formula; space group; case; theory; remark; result; experiment
monoclinic K2Rh2Se3S; Cm, no. 8; -; DFT-HSE06; -; formation energy per atom -0.93 eV atom⁻¹; -
CaNi4Sb2; P42/mnm; (001) surface, 9.8 Å film; DFT-PBEsol; -; density of states N(E) averaged over approximately E_F ± 0.2 eV 0.972 states/eV per atom; -
SrHN; Cmcm; -; DFT-r2SCAN; -; calculated energy band gap 1.68 eV; -
monoclinic Co2Hf3Ge4; C2/m, no. 12; -; DFT-PBEsol; -; atomic volume 15.7 A^3/atom; -
HfAlC2; P4/mmm; -; DFT-PBEsol; -; incompressibility 207 GPa; -
monoclinic Sc4Ir2CuAgAl8; Cm, no. 8; -; DFT-r2SCAN; -; "mass per unit volume 5.771 g/cm3; average nearest-neighbor distance 2.572 Å; cell parameter a 8.288 Å; lattice constant b 13.55 Å; unit-cell parameter c 5.295 Å; lattice parameter β (conventional cell) 112.9 deg"; -
tetragonal LaNiO2; P4/mmm, no. 123; Ce substitutional on La (Ce_La), 1 in 8; DFT-PBEsol; -; ΔE_sub 0.34 eV; -
SiP2; -; Se substitutional on P (Se_P) (site 2 of 4) in a sheet, 1 in 32; PBEsol+D3; doubtful; vacuum work function 4.34 eV; -
hexagonal CrN2; P63/mmc, no. 194; neutral N vacancy (V_N), 54-atom cell, N-rich; DFT-r2SCAN; -; ΔE_f 2.58 eV; -
tetragonal Y3ZnAl2; P4/mmm, no. 123; Ga substitutional on Al (Ga_Al), 1 in 8; SevenNet-l3i5 (machine-learned potential); -; ΔE_sub -0.34 eV; -
spinel Ni2GeO4; -; -; PBEsol+U; -; largest on-site spin moment 1.712 μB; ordered moment = 2.2 μB (spinel, for Ni, neutron diffraction)
Sc8PTe3S3; R-3m; neutral N interstitial, 30-atom cell; OFR2; -; density of states N(E) averaged over approximately E_F ± 0.4 eV 0.547 states/eV per atom; -
TiPtAu; -; (001) film, about 8 Å thick (on the ordered crystal's own axes), with Zn for the outermost Au; DFT-PBEsol; -; "average nearest-neighbor distance 2.635 Å; thickness between the outermost atoms 6.885 Å; nearest-neighbour separation between a substitutional atom and the host film 2.633 Å"; -
tetragonal MgCu5Ga2; P4/mmm, no. 123; neutral O interstitial (O_i), 32-atom cell; DFT-r2SCAN; -; maximum displacement of a host atom from its unrelaxed position 0.484 Å; -
HfTiCu; P4/nmm; (110) surface, 8.6 Å film; MACE-MPA-0 (machine-learned potential); -; γ_surf 1.67 J/m^2; -
trigonal Y6CuBi2; P31m, no. 157; neutral Bi interstitial (Bi_i), 27-atom cell, from the pure elements; PET-OMat-S (machine-learned potential); doubtful; ΔE_f -0.26 eV; -
CaMgSi2P4; I-4; -; DFT (LDA); -; electron effective mass m* 0.29 m_0; -
ZrNbSb; Pnma; -; DFT-HSE06; -; calculated energy band gap 0.00 eV; -
rhombohedral AuAg4; R-3m, no. 166; -; DFT-r2SCAN; -; density of states N(E) averaged over approximately E_F ± 0.2 eV 0.254 states/eV per atom; -
cubic ordered Ba0.5Sr0.5Al2; F-43m, no. 216; K substitutional on Sr (K_Sr), 1 in 4; r2SCAN+SOC; -; ΔE_sub 1.25 eV; -
monoclinic Sb8Te3; C2/m, no. 12; S substitutional on Te (S_Te) (6-fold site), 1 in 9; rVV10; doubtful; density of states N(E) averaged over approximately E_F ± 0.4 eV 0.199 states/eV per atom; -
triclinic LaY2PS2; P1, no. 1; -; PET-MAD-S 1.6 (machine-learned potential); -; formation energy per atom -2.20 eV atom⁻¹; -
rhombohedral AlBN2(11-20) slab; R3m, no. 160; 7.1 Å film; DFT-HSE06; -; γ_surf 1.37 J/m^2; -
stannite-type Cu2HgSnSe4; -; Pd substitutional on Sn (Pd_Sn), 1 in 5; DFT-HSE06; doubtful: a missing or small moment may come from starting with too little spin, or none; calculated E_gap (HOMO-LUMO) 0.000 eV; -
monoclinic NiC4N2H8O4; C2/m, no. 12; -; DFT-PBEsol; -; net spin moment 0.11 Bohr magnetons per atom; -
wolframite-type ScNbO4; P2/c; Pb substituting for Sc, 1 in 4; DFT-HSE06; -; calculated E_gap (HOMO-LUMO) 0.000 eV; -
monoclinic ordered Sn0.0625Ge0.125Si0.8125; Cm, no. 8; neutral Ge vacancy (V_Ge) (next to 1 Ge and 3 Si), 32-atom cell; PBE0-1/3; doubtful: the cell, or its vacuum, may be too small for this result; "calculated largest E_g near the Fermi energy 1.575 eV; calculated E_gap (HOMO-LUMO) 1.575 eV"; -
monoclinic CsBiN; C2/m, no. 12; As substitutional on N (As_N), 1 in 8; PET-OMAD-S (machine-learned potential); -; ΔE_sub 1.52 eV; -
δ-GaSe; P63mc; Cd substituting for Ga (site 2 of 4), 12.5% Cd; r2SCAN+D3(BJ); -; "calculated largest E_g near the Fermi energy 0.842 eV; calculated E_gap (HOMO-LUMO) 0.000 eV"; GaSe (P63mc): band gap = 2.3 eV (film, 3 layers, 77 K, scanning tunnelling spectroscopy)
orthorhombic WIrO4; Cmmm, no. 65; -; PET-OMat-S (machine-learned potential); doubtful: it relaxed to a cell whose proportions differ from the given one's by over 8%; incompressibility 244 GPa; -
tetragonal La2MnAuN; P4/mmm, no. 123; -; PBEsol+DMFT; -; "max. long-lived d moment (PM state) 3.571 μB; largest instantaneous d-shell magnetic moment 3.736 μB"; -
cubic CuBC4N4; P-43m, no. 215; Se substitutional on N (Se_N), 25% Se; DFT-r2SCAN; -; "total spin moment m_s of the cell 1 μB; largest on-site spin moment 0.370 μB"; -